Simulation summary

La2SF4 (space group R-3m) by an estimate of Ce³⁺'s light (r²SCAN+U ΔSCF and a learned potential's force constants) → estimated Ce³⁺ Stokes shift 0.51 eV, estimated spectral width of each of the two luminescence bands of trivalent cerium at 300 K 276 meV
Ca2Al2O5 (space group Ima2) by an estimate of Ce³⁺'s light (PBEsol ΔSCF and a learned potential's force constants) → estimated Ce³⁺ Stokes shift 0.78 eV, estimated spectral width of each of the two luminescence bands of trivalent cerium at 300 K 358 meV
Y$_{2}$BaSi$_{2}$O$_{7}$F$_{2}$ (space group P$\bar{1}$, triclinic) by an estimate of Ce³⁺'s light (PBEsol ΔSCF and a learned potential's force constants) → estimated Ce³⁺ Stokes shift 0.25 eV, estimated spectral width of each of the two luminescence bands of trivalent cerium at 300 K 204 meV
Ba5Sc6O14 (space group Cmc21) by an estimate of Ce³⁺'s light (r²SCAN+U ΔSCF and a learned potential's force constants) → estimated Ce³⁺ Stokes shift 0.77 eV, estimated spectral width of each of the two luminescence bands of trivalent cerium at 300 K 346 meV
BaN$_{3}$Cl (space group P2$_{1}$/m, monoclinic) by an estimate of Ce³⁺'s light (r²SCAN+U ΔSCF and a learned potential's force constants) → estimated Ce³⁺ Stokes shift 0.37 eV, estimated spectral width of each of the two luminescence bands of trivalent cerium at 300 K 239 meV
Sr2SF2 (space group P-3m1) by an estimate of Ce³⁺'s light (r²SCAN+U ΔSCF and a learned potential's force constants) → estimated Ce³⁺ Stokes shift 0.21 eV, estimated spectral width of each of the two luminescence bands of trivalent cerium at 300 K 178 meV
YCO$_{3}$F (space group P$\bar{6}$2c, hexagonal) by an estimate of Ce³⁺'s light (r²SCAN+U ΔSCF and a learned potential's force constants) → estimated Ce³⁺ Stokes shift 0.34 eV, estimated spectral width of each of the two luminescence bands of trivalent cerium at 300 K 263 meV
Gd$_{2}$O$_{3}$ (space group Ia$\bar{3}$, cubic) by an estimate of Ce³⁺'s light (r²SCAN+U ΔSCF and a learned potential's force constants) → estimated Ce³⁺ Stokes shift 0.52 eV, estimated spectral width of each of the two luminescence bands of trivalent cerium at 300 K 311 meV